Computed values

Q: What does LDA give for YSeF (P4/nmm, tetragonal)?
A: The mean atomic volume is 16.6 Å³/atom.
In experiments on YSeF (Pnma), the volume is 21.28 Å³/atom (diffraction).

Task: estimate the HSE06 result for Sn2CuAu2Ni (Immm, orthorhombic) ([001] axis strained uniaxially by +1.5%).
Answer: mean atomic volume 17.7 Å³/atom

Q: What does PBEsol give for ZrBa2GeO6 (Fm-3m, cubic)?
A: The mean atomic volume is 13.1 Å³/atom.

Task: estimate the EAM (force field) result for Al5Ag (Pmmm, orthorhombic).
Answer: mean atomic volume 16.7 Å³/atom

Task: estimate the r2SCAN+D3(BJ) result for Tl2SrO2 (R-3m, rhombohedral).
Answer: mean atomic volume 20.7 Å³/atom

Q: What does mBEEF give for B5N3Sb2 (Imm2, orthorhombic)?
A: The mean atomic volume is 11.6 Å³/atom.

Task: estimate the HSE06 result for GaPd2SrP (I4mm, tetragonal).
Answer: mean atomic volume 18.9 Å³/atom

Task: estimate the PBEsol result for NiAs-type AlP (P63/mmc) (at 2 GPa).
Answer: mean atomic volume 15.6 Å³/atom

Task: estimate the PET-OMAD-S (machine-learned potential) result for AgIn2Ga (Cm).
Answer: mean atomic volume 21.1 Å³/atom

Task: estimate the PBEsol result for AgNaC2N2 (R-3m, rhombohedral).
Answer: mean atomic volume 17.2 Å³/atom
In the lab, AgNaC2N2 (C2/c) shows a volume of 17.61 Å³/atom (diffraction).

Q: What does r2SCAN give for GaIn3As3Sb (Pm, monoclinic)?
A: The mean atomic volume is 28.7 Å³/atom.

Task: estimate the r2SCAN result for Ga4InP5 (R3m, rhombohedral).
Answer: mean atomic volume 21.3 Å³/atom

Task: estimate the vdW-DF3-opt1 result for AuLi2As (P6_3/mmc, hexagonal).
Answer: mean atomic volume 16.8 Å³/atom

Task: estimate the r2SCANh result for zinc-blende BP (F-43m) (-3.6% uniaxial strain along [001]).
Answer: mean atomic volume 11.3 Å³/atom
As measured, unstrained BP (F-43m) has a volume of 11.77 Å³/atom (diffraction).

Task: estimate the r2SCAN result for K2CaSn2S4 (C2/m) (+1.2% biaxial strain in the (100) plane).
Answer: mean atomic volume 31.2 Å³/atom

Q: What does PBEsol give for AgLaSn (I4/mmm)?
A: The mean atomic volume is 26.0 Å³/atom.